moissanite-6H (silicon carbide), started as P63mc | DFT-r2SCAN | enthalpy of formation: -0.36 eV per atom; vs experiment: formation enthalpy = -65.2 kJ/mol (6H, 298 K)
ZrNiGe half-Heusler | DFT-PBE | lowest zone-center optical phonon frequency (negative if imaginary): 208.1 1/cm
NaCl-type cuprous bromide | DFT-PBEsol | Poisson's ratio (Hill): 0.392 | longitudinal wave speed cL in a polycrystal: 3.662 km s⁻¹ | speed of sound (shear waves, polycrystal): 1.546 km s⁻¹ | elastic Debye temperature θD: 197.7 K; vs experiment: CuBr (F-43m): longitudinal speed of sound = 3.33 km/s (single crystal, low temperature, resonant Brillouin scattering), Debye temperature = 207 K (300 K)
Sc2GaN3 (Immm, No. 71) | DFT-PBEsol | harmonic mean of the directional hole effective masses: 0.441 m₀ | modulus of rigidity (Hill average): 128.5 GPa | polycrystalline Young's modulus (Hill): 320.9 GPa | Poisson's ratio (Hill): 0.249 | longitudinal wave speed cL in a polycrystal: 8.556 km s⁻¹
CuAl3 (Cmmm, No. 65) | PET-OMat-S (machine-learned potential) | V/N: 15.0 Å³ per atom
niobium phosphide (P-6m2, No. 187) | DFT (LDA) | N(E) within ~0.2 eV of EF: 0.262 states/eV per atom | Fermi velocity averaged over the Fermi surface: 3.254 10⁵ m/s | free-carrier plasma energy averaged over all directions: 2.366 eV | in-plane Drude plasma frequency: 2.089 eV | c-axis Drude plasma frequency: 2.841 eV | ρ0λ averaged over transport directions: 36.29 10⁻¹⁶ Ω m²
elpasolite cesium sodium yttrium chloride | DFT-PBEsol | compression modulus: 21 GPa
c-boron phosphide | GW (G0W0@LDA) | calculated energy band gap: 2.06 eV; vs experiment: band gap = 2.0 eV (300 K)
Pt2Al3 (P-3m1, No. 164) | vdW-DF-C09 | V/N: 16.2 Å³ per atom
tungsten | DFT-PBEsol | electron-phonon interaction constant lambda: 0.299 | electron mean free path at 300 K: 17.08 nm; vs experiment: electron–phonon coupling constant = 0.28 (by McMillan's formula)
half-Heusler MgNiBi | DFT-PBEsol | enthalpy of formation: -0.23 eV per atom
AgCuGa (P3m1, No. 156) | DFT-r2SCAN | elastic Debye temperature θD: 229.7 K
IrRh (P4/mmm) | DFT-r2SCAN | N(E) within ~0.4 eV of EF: 1.132 states/eV per atom | mixing energy relative to Ir and Rh in the Fm-3m structure: -16.39 meV atom⁻¹
gallium(III) arsenide | GLLB-SC | me*: 0.04 m₀; vs experiment: electron mass = 0.068 m_e (Γ valley)
A15 Mo3Ga | DFT-r2SCAN | V/N: 15.1 Å³ per atom; vs experiment: volume = 15.06 Å³/atom (40 K, diffraction)
γ-molybdenum monocarbide | WC | N(E) within ~0.2 eV of EF: 0.213 states/eV per atom | Fermi velocity averaged over the Fermi surface: 5.635 10⁵ m/s